{"compound": "wurtzite gallium nitride", "space_group": "P63mc, hexagonal", "method": "r2SCAN+rVV10", "energy separation to the next conduction band at the CBM [eV]": 2.50, "minimum energy spacing between the highest and second-highest valence bands near the band edge [eV]": 0.00, "smallest principal effective mass of holes [mₑ]": 1.41, "m_h* along the heaviest direction [mₑ]": 1.72, "depth of the highest opposite-spin valence state below the valence band maximum [eV]": 0.00, "splitting between the top two valence bands at the VBM [eV]": 0.00, "experimental value": "hole mass = 0.8 m_e (wurtzite, approximate)"}
{"compound": "lithium indium tungstate", "space_group": "C2/c, monoclinic", "method": "r2SCAN meta-GGA", "theoretical density [g/cm³]": 7.41, "signed distance to the hull of all other phases (positive above) [meV/atom]": -37, "cohesive energy [eV per atom]": 5.84, "experimental value": "density = 7.31 g/cm³ (single crystal)"}
{"compound": "MgHf2N", "space_group": "Cmcm", "method": "r2SCAN meta-GGA", "formation enthalpy [eV per atom]": -0.91}
{"compound": "HfZr4C4", "space_group": "P-1, triclinic", "system": "(011) facet", "method": "r2SCAN meta-GGA", "γ_surf [J/m^2]": 2.54}
{"compound": "ZrPd2Si2", "space_group": "I4/mmm, tetragonal", "method": "r2SCAN meta-GGA", "V/N [Å³ per atom]": 15.8}
{"compound": "C40 chromium disilicide", "method": "r2SCANh", "magnetization M [Bohr magnetons per atom]": 0.00}
{"compound": "ZrTa3C4", "space_group": "Cmmm, orthorhombic", "system": "pair: Ta Zr", "method": "PET-MAD, in a cluster expansion on structures that the potential relaxed and DFT didn't", "antisite fraction at 1000 K from an MLIP-based cluster expansion [%]": 75, "ordering energy ΔE_ord (CE trained on ML potential energies) [meV/atom]": -1}
{"compound": "CaZrSi2O7", "space_group": "C2, monoclinic", "method": "HSE06 hybrid DFT", "calculated direct gap E_g^dir [eV]": 6.62}
{"compound": "W15MnB16", "space_group": "C2, monoclinic", "method": "r2SCAN meta-GGA", "shear elastic modulus [GPa]": 203, "Young modulus [GPa]": 510}
{"compound": "BeGeAs2", "space_group": "I-42d", "system": "(100) surface", "method": "r2SCAN+rVV10", "γ_surf [J/m^2]": 1.13}
{"compound": "HfTaN3", "space_group": "Pnma, orthorhombic", "method": "HSE06 with spin-orbit coupling where it matters, averaged at 300 K, over all directions", "avg. m_h* at the HSE06 level [mₑ]": 0.53}
{"compound": "NaPtCu", "space_group": "Imma", "method": "r2SCAN+rVV10", "crystal elongation from the Wulff construction": 1.09, "flatness of the equilibrium crystal habit": 1.04, "area fraction of the dominant facet family in the Wulff shape [%]": 32, "mean specific surface energy of the Wulff polyhedron [J/m^2]": 1.34, "formation energy of a 5 nm nanoparticle [eV per atom]": -0.042, "sphericity of the equilibrium crystal shape": 0.95}
{"compound": "bismuth copper oxysulfide", "space_group": "P4/nmm, tetragonal", "method": "r2SCAN meta-GGA", "calculated direct gap E_g^dir [eV]": 0.85, "experimental value": "band gap = 1.1 eV (tetragonal ZrCuSiAs type, powder, 300 K, UV-Vis diffuse reflectance)"}
{"compound": "LiGe3SbTe5", "space_group": "R3m", "method": "HSE06 hybrid DFT", "calculated direct gap E_g^dir [eV]": 1.08, "calculated band gap with SOC [eV]": 0.65}
{"compound": "Zr6RuO", "space_group": "P-1, triclinic", "system": "(010) facet", "method": "r2SCAN meta-GGA", "work function φ [eV]": 3.30}
{"compound": "LiBeN", "space_group": "P21/c, monoclinic", "method": "evGW0 from r2SCAN", "minimum direct band gap (evGW0) [eV]": 5.18}